{"formula": "Fe2InSe2", "sg": "I4/mmm", "xc": "PBEsol", "density of states N(E) averaged over approximately E_F ± 0.2 eV [states/eV per atom]": 0.582, "spin polarization ratio near the Fermi energy [%]": 9.13, "largest local magnetic moment (spin contribution) [μB]": 2.552, "spin-orbit-induced magnetic anisotropy energy (positive for an easy axis) [meV/atom]": 0.125, "K_u [MJ/m³]": 1.054, "orbital magnetic moment μ_L of the most magnetic species [μB]": 0.077}
{"formula": "PtAgCuAl", "sg": "Pmmm", "xc": "r2SCAN", "density of states N(E) averaged over approximately E_F ± 0.2 eV [states/eV per atom]": 0.350, "average band velocity magnitude at E_F [10⁵ m/s]": 7.557}
{"formula": "NbSi₃C₄", "sg": "R3m", "xc": "r2SCAN", "density of states N(E) averaged over approximately E_F ± 0.2 eV [states/eV per atom]": 0.347}
{"formula": "Co₂Ga₃", "sg": "P3̄m1", "case": "uniaxial [0001] strain of -1%", "xc": "vdW-DF-cx", "density of states N(E) averaged over approximately E_F ± 0.2 eV [states/eV per atom]": 0.828}
{"formula": "Zr₃PtNiMnAl₃", "sg": "P6̄", "xc": "mBEEF", "remark": "doubtful", "density of states N(E) averaged over approximately E_F ± 0.2 eV [states/eV per atom]": 0.604}
{"formula": "AgCu", "sg": "P4/mmm", "case": "uniaxial [110] strain of -0.75%", "xc": "WC", "density of states N(E) averaged over approximately E_F ± 0.2 eV [states/eV per atom]": 0.292, "average band velocity magnitude at E_F [10⁵ m/s]": 9.905}
{"formula": "Sc6AlGaO2", "sg": "Fmmm", "case": "-1% uniaxial strain along [010]", "xc": "r2SCAN-L", "density of states N(E) averaged over approximately E_F ± 0.2 eV [states/eV per atom]": 0.552}
{"formula": "Au₇Ni₃", "sg": "C2/m", "xc": "LDA", "density of states N(E) averaged over approximately E_F ± 0.2 eV [states/eV per atom]": 0.876}
{"formula": "Ti₇Bi", "sg": "I4/mmm", "xc": "PBEsol", "density of states N(E) averaged over approximately E_F ± 0.2 eV [states/eV per atom]": 1.355}
{"formula": "Mg₂Au₃Ag₄", "sg": "C2/m", "case": "pressure: 5 GPa", "xc": "MS-PBEl", "density of states N(E) averaged over approximately E_F ± 0.2 eV [states/eV per atom]": 0.229}
{"formula": "Ba₂Sr₂Zn", "sg": "I4/mmm", "case": "+2.25% [100] uniaxial strain, lateral dimensions fixed", "xc": "r2SCAN", "density of states N(E) averaged over approximately E_F ± 0.2 eV [states/eV per atom]": 1.187, "energy relative to the unstrained structure [meV/atom]": 2.035, "uniaxial normal stress (compression negative) [GPa]": 0.616}
{"formula": "Hf5ZrC2", "sg": "C2", "xc": "PBEsol", "density of states N(E) averaged over approximately E_F ± 0.2 eV [states/eV per atom]": 0.738}
{"formula": "Cu₂Co₃PtAl₂", "sg": "Pmmm", "xc": "HISS", "density of states N(E) averaged over approximately E_F ± 0.2 eV [states/eV per atom]": 0.297, "spin polarization ratio near the Fermi energy [%]": -10.98, "largest local magnetic moment (spin contribution) [μB]": 1.878}
{"formula": "AuPd₄", "sg": "I4/mmm", "xc": "PBEsol", "density of states N(E) averaged over approximately E_F ± 0.2 eV [states/eV per atom]": 1.716, "Voigt–Reuss–Hill shear modulus [GPa]": 50.08, "VRH Young's modulus [GPa]": 138.6, "c11 [GPa]": 289.7, "c12 [GPa]": 129.0, "c13 [GPa]": 178.7}
{"formula": "In₂B₃N₄As", "sg": "Imm2", "xc": "rev-vdW-DF2", "remark": "doubtful: the k-mesh, or the interpolation on it, may be too coarse", "density of states N(E) averaged over approximately E_F ± 0.2 eV [states/eV per atom]": 0.212}
{"formula": "Hf₂Zr₂CN₃", "sg": "R3̄m", "xc": "PBEsol", "density of states N(E) averaged over approximately E_F ± 0.2 eV [states/eV per atom]": 0.291}
{"formula": "Y₅AsSe₄", "sg": "Immm", "case": "in the Sc₅AsSe₄ lattice", "xc": "AM05", "density of states N(E) averaged over approximately E_F ± 0.2 eV [states/eV per atom]": 0.354}
{"formula": "titanium monoxide (TiO)", "sg": "P6̄2m", "case": "biaxial ε_∥ = -1.5%, (0001) plane", "xc": "HSE03", "density of states N(E) averaged over approximately E_F ± 0.2 eV [states/eV per atom]": 0.059}
{"formula": "Ga2Sb2Se3Te3", "sg": "P2/m", "xc": "rVV10", "density of states N(E) averaged over approximately E_F ± 0.2 eV [states/eV per atom]": 0.438}
{"formula": "Ti₃PdPt₂Si₃", "sg": "P3m1", "xc": "LDA", "remark": "doubtful: the average over energy may be far from the value at the Fermi level itself, and can even change the other way", "density of states N(E) averaged over approximately E_F ± 0.2 eV [states/eV per atom]": 0.635}
{"formula": "BaSrSn₄", "sg": "P2/m", "xc": "HSE06", "density of states N(E) averaged over approximately E_F ± 0.2 eV [states/eV per atom]": 0.048}
{"formula": "B19 TiAu", "sg": "Pmma", "case": "pressure: 10 GPa", "xc": "LDA+SOC", "density of states N(E) averaged over approximately E_F ± 0.2 eV [states/eV per atom]": 1.058, "largest local magnetic moment (spin contribution) [μB]": 0.307, "max. abs. orbital moment on a single atom [μB]": 0.005, "experimental value": "TiAu (orthorhombic Pmma) at ambient pressure: ordered moment 0.15 μB (for Ti, neutron diffraction)"}
{"formula": "beta-WB", "sg": "Cmcm", "case": "+2.4% biaxial strain in the (001) plane", "xc": "N12", "density of states N(E) averaged over approximately E_F ± 0.2 eV [states/eV per atom]": 0.450, "average band velocity magnitude at E_F [10⁵ m/s]": 6.215, "energy relative to the unstrained structure [meV/atom]": 19.26, "direction-averaged in-plane stress σ_ip (positive for tension) [GPa]": 12.15}
{"formula": "Ca₂Ir₂Al", "sg": "Immm", "case": "uniaxial [001] strain of -1.5%", "xc": "r2SCAN", "density of states N(E) averaged over approximately E_F ± 0.2 eV [states/eV per atom]": 0.368, "energy relative to the unstrained structure [meV/atom]": 1.719, "uniaxial normal stress (compression negative) [GPa]": -1.737}